- cubic CdF2, geometry optimized with r2SCAN: PBEsol (remark: on the structure from r²SCAN, of the electrons alone, at long wavelengths) index of refraction (n) 1.71, double refraction 0.000 [observed: refractive index = 1.56 (C1 (fluorite), at 589 nm)]
- trirutile ZnTa2O6: r²SCAN (remark: of the electrons alone, at long wavelengths) index of refraction (n) 2.25, double refraction 0.0797
- cubic AlP: r²SCAN (remark: of the electrons alone, at long wavelengths) index of refraction (n) 2.69 [observed: refractive index = 3 (zincblende, at 500 nm)]
- LiH in Fm-3m: RPBE (remark: of the electrons alone, at long wavelengths) index of refraction (n) 2.04, double refraction 0.000 [observed: refractive index = 1.9 (prism indices at 436-589 nm extrapolated to infinite wavelength)]
- Sr2CuO2Br2 in I4/mmm, lattice parameters and atomic positions from r2SCAN+rVV10: HSE06 (remark: on the structure from r²SCAN+rVV10, of the electrons alone, at long wavelengths) index of refraction (n) 1.99, double refraction 0.122
- wulfenite (PbMoO4) in I41/a: HSE06+D3 (remark: D3 may have made this false; of the electrons alone, at long wavelengths) index of refraction (n) 2.16, double refraction 0.0788 [observed: refractive index = 2.4 (wulfenite, at 589 nm, single value listed), size of the birefringence = 0.121 (wulfenite, at 589 nm, uniaxial negative)]
- BaTe4O9 in C2/c: BLYP (remark: of the electrons alone, at long wavelengths) index of refraction (n) 2.02, double refraction 0.245
- thortveitite-type Mn2P2O7: HSE06 (remark: of the electrons alone, at long wavelengths) index of refraction (n) 1.70, double refraction 0.0239 [observed: refractive index = 1.695 (at 589 nm)]
- orthorhombic YFeO3: HSE06+D3 (remark: of the electrons alone, at long wavelengths) index of refraction (n) 2.23, double refraction 0.0506 [observed: size of the birefringence = 0.034 (single crystal, n_a - n_b, light along c, wavelengths 1100-1800 nm; later compensator data somewhat smaller, polarization rotation spectrum)]
- InI in Cmcm, on the r2SCAN+rVV10 structure: r2SCAN+rVV10 with independent particles and G0W0's gap (remark: at long wavelengths) index of refraction (n) 2.85, double refraction 0.201
- rock-salt NaBr in Fm-3m: PBE0 (remark: of the electrons alone, at long wavelengths) index of refraction (n) 1.64, double refraction 0.000 [observed: refractive index = 1.6412 (B1, at 589 nm)]
- orthorhombic CsPbBr3 in Pnma, lattice parameters and atomic positions from r2SCAN+rVV10: r²SCAN (remark: of the electrons alone, at long wavelengths) index of refraction (n) 2.02, double refraction 0.0626
- orthorhombic BaSi2O5: revPBE+D3 (remark: of the electrons alone, at long wavelengths) index of refraction (n) 1.66, double refraction 0.0333 [observed: refractive index = 1.617 (sanbornite (β, orthorhombic), at 589 nm, single value for biaxial crystal)]
- triphylite (LiFePO4): RPBE (remark: of the electrons alone, at long wavelengths) index of refraction (n) 1.89, double refraction 0.0930 [observed: refractive index = 1.7 (triphylite, at 589 nm, middle principal value), size of the birefringence = 0.007 (triphylite, at 589 nm)]
- hexagonal CdS, lattice parameters and atomic positions from r2SCAN+rVV10: r2SCAN with spin-orbit coupling, by independent particles and with the shift to HSE06's gap, at long wavelengths index of refraction (n) 2.28, double refraction 0.00724 [observed: refractive index = 2.529 (wurtzite), size of the birefringence = 0.014 (single crystal, at 550 nm)]
- ilmenite NiTiO3 in R-3, geometry from r2SCAN with Grimme's D3 correction: HSE06 (remark: on the structure from r²SCAN+D3, of the electrons alone, at long wavelengths) index of refraction (n) 2.28, double refraction 0.153